First-principles data

PBE run on In2PdSn in P3m1 finished: density = 7.892 g/cm³, mean distance to the nearest neighbour = 2.926 Å, lattice constant a = 3.432 Å, lattice constant c = 9.378 Å, mean distance from the Pd site to its 6 nearest neighbours = 2.795 Å
MACE-MPA-0 (machine-learned potential) run on MgCdSn₂O₄ in #6 finished: bulk modulus = 49 GPa
PBE run on KBiHf₂O₆ in #123 finished: bulk modulus = 162 GPa
PET-OMAD-S (machine-learned potential) run on L12 NbIr₃, at 7.5 GPa finished: volume = 14.3 Å³/atom [observed: NbIr3 (Pm-3m) at ambient pressure: volume = 14.75 Å³/atom (diffraction)]